DFT results

At the DFT (PBE) level, GeSi$_2$ (Imm2, #44) shows a computed lowest direct band-gap energy E$_{dir}$ of 1.125 eV. At the DFT (PBE) level, NbSn$_6$V$_5$Y (Cmm2, #35) shows a V/N of 19.2 A^3/atom. According to DFT (PBE), the (001) surface of ScAlO3 (C2/m) (5.8 Å film) has a CBM depth below vacuum of 3.09 eV. According to HSE06@PBE, the (110) facet of orthorhombic tridymite (O$_2$Si) (C222$_1$, #20) (13.1-Å-thick slab) has a computed lowest direct band-gap energy E$_{dir}$ of 3.592 eV. In experiments on bulk O2Si (P42/mnm), the optical gap is 8.75 eV (single crystal, 290 K, optical absorption threshold). At the DFT (PBEsol) level, LiMnO$_2$ (Fddd, #70) shows a largest on-site spin moment of 3.427 μB. Experimentally, LiMnO2 (Pmmn) has an ordered moment of 3.69 μB (for Mn, at 11 K, by neutron diffraction, on a powder). According to DFT (PBE), the (100) surface of tetragonal WSi2 (I4/mmm) (9.7 Å film) has a surface energy γ of 2.67 J m-2. According to DFT (PBE), GeSi$_3$Ti$_2$ (C2, #5) has a DOS near E$_F$ (about ±0.2 eV) of 0.377 states/eV per atom. At the r2SCAN+D3(BJ) level, CIY (C2/m, #12) shows a DOS near E$_F$ (about ±0.2 eV) of 0.298 states/eV per atom.